VWSe2Te2 in P3m1, #156, at the lattice parameters of TaWSe2Te2 by MS-PBEl → magnetic moment per atom 0.2 μ_B/atom
MnFeAl2 in P4/mmm, +1% biaxial strain in the (100) plane by HSE06 → magnetic moment per atom 1.5 μ_B/atom; vs measured: unstrained MnFeAl2 (alloy, Pm-3m): saturation moment per atom 0.44 μB (2 K, SQUID)
ordered Mg2In0.5Ga0.5AsN4 in Pm, #6 by PBEsol → ΘD (elastic) 568.9 K
ordered CsSnCl2.5I0.5 in Amm2, #38 by r2SCAN → lowest zone-center optical phonon frequency (negative if imaginary) -76.06 1/cm
Zn2SnSiO6 in R3 by HLE16 → mean electronic dielectric constant ε∞ 3.467, zero-frequency electronic refractive index (directional average) 1.862, birefringence Δn (ne − no) -0.076
Pb4CdTe5 in I4/mmm, #139 by r2SCAN → calculated VBM–CBM gap 0.5 eV
ScAlBi2O6 in Cm, #8 by LDA → cell volume per atom 13 Å³/atom
CsAsS2 in R-3m, #166 by PBEsol → incompressibility 48 GPa
B3Sb2P in Cmc21 by PBEsol (remark: doubtful) → mean electronic dielectric constant ε∞ 11.22, zero-frequency electronic refractive index (directional average) 3.349
K2AgSb in Cmcm, #63, under uniaxial strain of -2.25% in the [100] direction by LDA → strain energy 2.172 meV atom⁻¹, applied uniaxial stress (σ > 0 for tension) -0.991 GPa
CdHg2Te3 in Cmc21, #36 by r2SCAN → cell volume per atom 35 Å³/atom
Al2N in R-3m by r²SCAN+D3(BJ) → formation energy per atom -0.7 eV/atom